DFT results

formula & space group & system & theory & remark & result & measured \\
\hline
PtPdGeSi & Pm & +2.4% [100] uniaxial strain & GGA-PBEsol & - & volume per atom 15 A^3/atom & - \\
CoNiSi4 & P4/mmm & - & GGA-PBEsol & - & lowest zone-center optical phonon frequency (negative if imaginary) 184.8 cm-1 & - \\
TiSi3O8 & I-42d & I212121 order & r²SCAN & - & E_f -3.0 eV/atom & - \\
Zr2FeSe2S2 & Cm & - & GGA-PBE & - & E_f -1.2 eV/atom & - \\
Fe7CoPdNi5 & P4mm & - & rSCAN & - & mean density of states in a window of roughly ±0.4 eV centred on EF 0.665 states/eV per atom; spin polarization near the Fermi level -59.76 %; largest atomic spin magnetic moment 2.962 μ_B & - \\
Co3Ni3Sn4TeS3 & Cm & -1.6% [010] uniaxial strain & r²SCAN & - & mean density of states in a window of roughly ±0.4 eV centred on EF 0.595 states/eV per atom & - \\
RbZn2Al2 & I4/mmm & - & DFT-LDA & - & lowest zone-center optical phonon frequency (negative if imaginary) 37.78 cm-1 & - \\
Sn3SSe5 & R3 & (0001)-plane biaxial strain: -0.75% & PET-OMAD-S+D3(BJ) (machine-learned potential) & - & volume per atom 23 A^3/atom & - \\
Ca2RuSnO6 & I4/m & - & MACE-MPA-0 (machine-learned potential) & not the ground state & lowest zone-center optical phonon frequency (negative if imaginary) -155.5 cm-1 & - \\
ZrTiGe2Si2 & F222 & - & GGA-PBE & - & longest center-to-vertex distance in the Si coordination polyhedron 2.951 Å & - \\
BaPbSn2O6 & Amm2 & - & GGA-PBE & - & me* 0.23 m0 & - \\
barium manganese fluoride (BaMnF4) & Cmc2_1 & ferromagnetic & r²SCAN & - & cell parameter a 4.248 Å; lattice parameter b 15.03 Å; cell length c 5.939 Å; D_calc 4.699 g/cm^3; average nearest-neighbor distance 2.172 Å & BaMnF4 (Cmc21): a = 4.237, b = 15.17, c = 6.021 Å (296 K, diffraction, on the paper's own axes), density = 4.59 g/cm³ \\
YNi4As2 & P4_2/mnm & - & GGA-PBE & - & E_f -0.6 eV/atom & - \\
Rh & Fm-3m & - & DFT-LDA & - & bulk modulus B0 323 GPa & bulk modulus = 270.4 GPa (298 K, isothermal) \\
manganese(II) iodide (MnI2) & - & freestanding sheet, uniaxial Δa/a0 = +2%, with a the shortest lattice vector & GGA-PBE & - & IP 5.4 eV & - \\
Cs2BiPb3 & R-3m & - & GGA-PBE & doubtful & mean density of states in a window of roughly ±0.2 eV centred on EF 0.545 states/eV per atom & - \\
CaWO3 & Pm-3m & - & r²SCAN & - & lowest zone-center optical phonon frequency (negative if imaginary) -55.01 cm-1 & - \\
MgSn5O6 & P4mm & (001)-plane biaxial strain: +1.2% & HSE06@PBE & - & theoretical lowest direct band-gap energy E_dir 2.175 eV & - \\
Bi2IrAlO6 & P4/mmm & - & r²SCAN & - & mean density of states in a window of roughly ±0.2 eV centred on EF 0.196 states/eV per atom & - \\
argutite (germanium dioxide) & - & - & HSE & - & theoretical lowest direct band-gap energy E_dir 3.112 eV & band gap = 4.68 eV (rutile, 10 K, optical absorption) \\
Hf3Zr2S5Te5 & P3m1 & (0001)-plane biaxial strain: +1.5% & r²SCAN & doubtful & mean density of states in a window of roughly ±0.4 eV centred on EF 0.141 states/eV per atom & - \\
gallium nitride (GaN) & P6_3/mmc & under 6 GPa pressure & GLLB-SC & - & theoretical lowest direct band-gap energy E_dir 2.826 eV & GaN (P63mc) at ambient pressure: band gap = 3.39 eV (300 K) \\
Ba2TiRuO6 & P4/mmm & (100)-plane biaxial strain: +1.5% & rSCAN & - & theoretical band gap Eg 0.0 eV & - \\
HfZrTi2O8 & C222 & (100)-plane biaxial strain: +1% & GGA-PBE & - & theoretical lowest direct band-gap energy E_dir 2.222 eV & - \\